First-principles data

Ag2ZnPbTe4 (I-42m) (at 1 GPa) was studied in r2SCAN meta-GGA (remark: without LO-TO splitting), where its highest optical phonon frequency at Γ equals 185 cm⁻¹.
Within r2SCAN meta-GGA, Ga7N2P4As (R3m) (remark: without LO-TO splitting) is found to have a highest optical phonon frequency at Γ of 611 cm⁻¹.
Within r2SCAN meta-GGA, Ga3Al2N4P (R3m) (+1% equibiaxial strain in (10-10)) (remark: without LO-TO splitting) is found to have a highest optical phonon frequency at Γ of 737 cm⁻¹.
Within GFN1-xTB (tight binding), rock-salt InP (Fm-3m) (+1% biaxial strain in the (110) plane, other dimensions held) (remark: without LO-TO splitting) is found to have a highest optical phonon frequency at Γ of 230 cm⁻¹. In experiments on unstrained InP (zinc blende, F-43m), the highest zone-centre phonon is 305 cm⁻¹ (single crystal, 300 K, Raman scattering).
Within HSE06 hybrid DFT, hexagonal Pd2Ge (P-62m) (-3% equibiaxial strain in (0001)) (remark: without LO-TO splitting) is found to have a highest optical phonon frequency at Γ of 258 cm⁻¹.
LiMoOsAl (F-43m) (+2.4% biaxial strain in (001), no Poisson relaxation) was studied in DFT (PBEsol) (remark: without LO-TO splitting), where its highest optical phonon frequency at Γ equals 451 cm⁻¹.
Sr3BN3 (P4/mmm) was studied in DFT (PBEsol) (remark: without LO-TO splitting), where its highest optical phonon frequency at Γ equals 1669 cm⁻¹.
potassium fluoroselenite (P21/m) (uniaxial [100] strain of -0.8%) was studied in DFT (PBEsol) (remark: without LO-TO splitting), where its highest optical phonon frequency at Γ equals 880 cm⁻¹.
ordered In0.4Al0.6P0.8As0.2 (R3m) was studied in PET-OMAD-S (machine-learned potential) (remark: without LO-TO splitting), where its highest optical phonon frequency at Γ equals 434 cm⁻¹.
Sr2CaPt3Si6 (C2/m) was studied in HSE06 hybrid DFT (remark: without LO-TO splitting), where its highest optical phonon frequency at Γ equals 370 cm⁻¹.
K2AgIrCl6 (P-3m1) (+0.5% uniaxial strain along [1-100]) was studied in DFT (PBEsol) (remark: without LO-TO splitting), where its highest optical phonon frequency at Γ equals 323 cm⁻¹.
Ca2Rh3Ni (R-3m) (uniaxial [1-100] strain of -1%) was studied in r2SCAN meta-GGA (remark: without LO-TO splitting), where its highest optical phonon frequency at Γ equals 260 cm⁻¹.
Within DFT (PBEsol), RhAl3 (C2/c) (remark: without LO-TO splitting) is found to have a highest optical phonon frequency at Γ of 410 cm⁻¹.
Within r2SCAN meta-GGA, RbCdSbF6 (P312) (remark: without LO-TO splitting) is found to have a highest optical phonon frequency at Γ of 416 cm⁻¹.
PtPd6Cu (Fm-3m) was studied in EAM (force field) (remark: without LO-TO splitting), where its highest optical phonon frequency at Γ equals 234 cm⁻¹.
Within DFT (PBEsol), NaICl2 (C2/c) (+2% equibiaxial strain in (001)) (remark: without LO-TO splitting) is found to have a highest optical phonon frequency at Γ of 262 cm⁻¹.
Within r2SCAN meta-GGA, ordered PbHf0.5Zr0.5O3 (Imm2) (remark: without LO-TO splitting) is found to have a highest optical phonon frequency at Γ of 804 cm⁻¹.
TaNi6Sn (P4/mmm) was studied in HSE06 hybrid DFT (remark: without LO-TO splitting), where its highest optical phonon frequency at Γ equals 261 cm⁻¹.
Ta5Fe (P4/mmm) (-2.4% biaxial strain in the (100) plane) was studied in DFT (PBEsol) (remark: without LO-TO splitting), where its highest optical phonon frequency at Γ equals 237 cm⁻¹.
InGaAsBi (P3m1) (lattice fixed to that of InGaPBi) was studied in PET-OMAD-S (machine-learned potential) (remark: without LO-TO splitting), where its highest optical phonon frequency at Γ equals 243 cm⁻¹.
Within rVV10, RuNO2F6 (Cmmm) (at 6 GPa) (remark: without LO-TO splitting) is found to have a highest optical phonon frequency at Γ of 2328 cm⁻¹.
Within r2SCAN+D3(BJ), sulfuric acid (C2/c) (at 3 GPa) (remark: without LO-TO splitting) is found to have a highest optical phonon frequency at Γ of 3073 cm⁻¹.
CuZn2GaTe4 (I-42m) (-1.6% equibiaxial strain in (100)) was studied in r2SCAN meta-GGA (remark: without LO-TO splitting), where its highest optical phonon frequency at Γ equals 205 cm⁻¹.
CaLaNS (R3m) was studied in r2SCAN meta-GGA (remark: without LO-TO splitting), where its highest optical phonon frequency at Γ equals 399 cm⁻¹.
Within r2SCAN meta-GGA, ordered Ga0.5Al0.5Sb (R3m) (remark: without LO-TO splitting) is found to have a highest optical phonon frequency at Γ of 322 cm⁻¹.
Within DFT (PBEsol), NbPt2 (Immm) (remark: without LO-TO splitting) is found to have a highest optical phonon frequency at Γ of 199 cm⁻¹.
KB2AsO6 (R-3) was studied in SevenNet-l3i5 (machine-learned potential) (remark: without LO-TO splitting), where its highest optical phonon frequency at Γ equals 1171 cm⁻¹.
Within rVV10, HfSSe (P3m1) (-1% equibiaxial strain in (0001)) (remark: without LO-TO splitting) is found to have a highest optical phonon frequency at Γ of 312 cm⁻¹.
Within MACE-MPA-0 (machine-learned potential), Rh2O3(II)-type gallium oxide (+1% biaxial strain in (010), no Poisson relaxation) (remark: without LO-TO splitting) is found to have a highest optical phonon frequency at Γ of 658 cm⁻¹. Measurements on unstrained Ga2O3 (β, C2/m) find a highest zone-centre phonon of 763 cm⁻¹ (298 K, Ag(10), highest Raman-active mode).
wurtzite-derived Mg2PN3 was studied in r2SCAN meta-GGA (remark: without LO-TO splitting), where its highest optical phonon frequency at Γ equals 1003 cm⁻¹.
Within DFT (PBEsol), TlLaHgBr6 (P312) (at 1 GPa) (remark: without LO-TO splitting) is found to have a highest optical phonon frequency at Γ of 165 cm⁻¹.
C54 TiGe2 (Fddd) (-1% biaxial strain in the (100) plane) was studied in DFT-LDA (remark: without LO-TO splitting), where its highest optical phonon frequency at Γ equals 338 cm⁻¹.